{"compound": "AlB2-type ZrB2", "space_group": "P6/mmm", "measured": "volume 10.18 Å³/atom (diffraction)", "method": "r²SCAN", "atomic volume [Å³/atom]": 10.3}